MnSe2O5 in Pbcn | r²SCAN+U | average Bader volume of Mn: 10.3 Å³ | average Bader volume of Se: 14.7 Å³ | average Bader volume of O: 15.1 Å³
Pd3Sn in Pmmn | DFT (r2SCAN) | average volume per atom: 16.0 Å³ per atom; vs measured: Pd3Sn (Pm-3m): volume = 15.71 Å³/atom (diffraction)
Ni3Pd4 in C2/m, #12 | DFT (r2SCAN) | average partial charge on nickel by Bader partitioning: 0.29 e | average partial charge on palladium by Bader partitioning: -0.22 e
Eu3S4 (europium(II,III) sulfide) in I-43d, #220 | DFT (r2SCAN) | N(EF): 1.49 per eV per atom
ordered Ba0.75Sr0.25S in Cmmm, #65 | r²SCAN+rVV10 | stiffness matrix element C11: 84.0 GPa | stiffness matrix element C12: 17.4 GPa | stiffness matrix element C13: 43.4 GPa | stiffness matrix element C22: 110 GPa | stiffness matrix element C23: 17.5 GPa | stiffness matrix element C33: 83.1 GPa
Ra2CaCu2HgO6 in P4/mmm, #123 | DFT (r2SCAN) | CBM effective mass: 0.87 m0
Cs2LiGdCl6 in Fm-3m, #225 | r²SCAN+rVV10 | distance to the convex hull: 0.0 meV/atom | cohesive energy (E_coh): 4.05 eV atom⁻¹ | ρ: 3.76 g cm⁻³
Ca2Pt4ZnAl3 in P-4m2 | DFT (r2SCAN) | plasma energy ħω_p: 4.07 eV | root-mean-square Fermi velocity: 5.69 ×10⁵ m/s | interconnect figure of merit ρλ: 17.7 ×10⁻¹⁶ Ω m² | minimum plasma frequency: 3.74 eV | plasma frequency along the direction where it is highest: 4.22 eV | ρλ product along the best axis: 15.6 ×10⁻¹⁶ Ω m²
K3Na2PuO6 in C2/m, #12 | DFT (r2SCAN) | electron effective mass along [100]: 8.5 m0 | b-axis electron effective mass: 9.0 m0 | me* (⊥ ab): 41 m0
Ca4RhAg2 in R-3m, #166 | DFT (r2SCAN) | Re(ε) at 633 nm: -9.0 | imaginary dielectric function ε2(633 nm): 11
Na2InPuF8 in Pmmm, #47 | DFT (r2SCAN) | net magnetic moment μ: 0.42 μB per atom
Ca3PtSi3 in C2/m | DFT (r2SCAN) | ρ × λ (worst axis): 55.0 ×10⁻¹⁶ Ω m²
CaPtGe in P21/c, #14 | DFT (r2SCAN) | modulus of the germanium nuclear quadrupole coupling e²Qq/h: 36.4 MHz | highest Ge NQR frequency: 5.65 MHz
Pd2Au5Ga in Pbam, #55 | DFT (r2SCAN) | volume-normalized absorption cross section of a small nanosphere in water (400–700 nm): 22 μm²/μm³ | volume-normalized absorption cross section of a small nanosphere in water (700–1350 nm): 4.0 μm²/μm³
NaGaSbH in P3m1, #156 | DFT (r2SCAN) | theoretical spin-orbit-corrected direct band-gap energy: 1.30 eV
V2O3F in Cmcm, #63 | r²SCAN+U | saturation magnetization: 0.55 T
Na2Cu2USe4 in C2/m | DFT (r2SCAN) | theoretical minimum direct energy gap: 0.55 eV
Sc3Zr3In2 in Pmmm | DFT (r2SCAN) | logarithmic derivative of the magnetic moment with respect to volume: 2.02 | bulk modulus B: 78.2 GPa
AuTc(PO4)2 in P-1, #2 | DFT (r2SCAN) | abs(m_spin) on Au (SOC): 0.40 Bohr magnetons | abs(m_spin) on Tc (SOC): 1.61 Bohr magnetons | total spin moment (SOC included): 2.04 μB per formula unit
Ta4MoSe9S in R3m, #160 | r²SCAN+rVV10 | average partial charge on tantalum by Bader partitioning: 1.66 e | average partial charge on molybdenum by Bader partitioning: 1.10 e | average partial charge on selenium by Bader partitioning: -0.75 e | average partial charge on sulfur by Bader partitioning: -0.98 e
P2TeO6F2 in P-3, #147 | r²SCAN shifted to the HSE06 gap with spin–orbit coupling | long-wavelength refractive index: 1.77 | electronic contribution to the dielectric constant: 3.13 | index of refraction n for 589 nm light: 1.81 | static electronic birefringence: 0.061 | birefringence at a wavelength of 589 nm: 0.068 | Vd: 26
CsRbNa2S2 in P4mm, #99 | r²SCAN+rVV10 | distance to the convex hull: 6 meV/atom | cohesive energy (E_coh): 2.98 eV atom⁻¹ | ρ: 3.19 g cm⁻³
Rh6PtGa in C2/m, #12 | DFT (r2SCAN) | unscreened free-electron (Drude) plasma energy: 3.63 eV | minimum unscreened ħω_p over polarizations: 3.24 eV | quasi-static Q_LSPR (−ε1/ε2) at 633 nm: 0.92 | solar absorptance at zero transmittance: 22 % | visible light transmission (VLT) through a 10 nm film: 13 % | hyperbolic spectral bandwidth Δ(ħω): 0.00 eV
KVO3 in P21/m | DFT (r2SCAN) | ΔE(VB1–VB2): 0.11 eV